[PET-OMat-S+D3(BJ) (machine-learned potential)] rhombohedral Al1 Ga1 In2 S6 (R3): E_f = -0.76 eV per atom
[optB86b-vdW] orthorhombic elemental gallium (Ga) (Cmce) (remark: doubtful): mean Fermi velocity ⟨v_F⟩ = 7.155 10⁵ m/s
[GGA-PBEsol] CaMg2 (P63/mmc), neutral Mg-on-Ca antisite, 36-atom cell: DOS near E_F (about ±0.4 eV) = 0.647 states/eV per atom
[SevenNet-0 (machine-learned potential)] (101̄0) alpha-calcium digermanide surface, 6.9 Å slab: specific surface energy = 0.64 J/m2
[vdW-DF-C09] monoclinic Cd1 Hg1 Te2 (Cm): mean atomic volume = 34.0 Å³ per atom
[GGA-PBEsol] (100) orthorhombic Ge2 Ni1 Pd1 surface (Pmn2₁), 5.3 Å slab: work function Φ = 4.44 eV
[GGA-PBE] rhombohedral Ag1 Li1 (R3̄m): mean atomic volume = 16.6 Å³ per atom [experiment: Ag1 Li1 (Pm-3m): volume 15.90 Å³/atom (diffraction)]
[PBE+D3(BJ)] monoclinic Ga1 In7 Se8 (Pm), point defect P(Se) (site 8 of 8), doped with 12.5% phosphorus: calculated energy gap between occupied and unoccupied states = 0.000 eV
[PBE+D3(BJ)] 3R-tungsten(IV) sulfide (R3m), freestanding sheet, layer count 2: cleavage energy E_cl = 0.58 J/m2
[GGA-PBEsol] MoRu (P-6m2), Cr substituting for Mo, 1 in 18: energy of substitution = 0.19 eV
[DFT-LDA] monoclinic Ag1 Cu2 Sn1 (P2₁/m), neutral point defect V(Ag), 32 atoms per supercell: DOS near E_F (about ±0.4 eV) = 0.262 states/eV per atom
[GGA-PBE] monoclinic Sb1 Sn5 (Cm): mean atomic volume = 28.7 Å³ per atom
[GGA-PBE] tetragonal Al1 Pt1 (P4/mmm): unit cell dimension a = 3.223 Å, lattice constant c = 2.840 Å, density = 12.50 g/cc, average nearest-neighbor distance ⟨d_NN⟩ = 2.685 Å, minimum distance between any two atoms = 2.685 Å [experiment: Al1 Pt1 (P213): density 12.8 g/cm³ (X-ray)]
[rigid-ion Morse (force field)] cubic Ba1 O6 Sr1 Ti1 Zr1 (F4̄3m): bulk modulus = 171 GPa
[GGA-PBEsol] Hf1 Mo1 Se2 Te2, freestanding sheet (remark: doubtful): work function Φ = 4.60 eV
[GGA-PBEsol] tetragonal Al1 Co1 Cu1 Ti1 (P4mm): unit cell dimension a = 2.810 Å, lattice constant c = 6.434 Å, density = 6.452 g/cc, average nearest-neighbor distance ⟨d_NN⟩ = 2.498 Å, minimum distance between any two atoms = 2.475 Å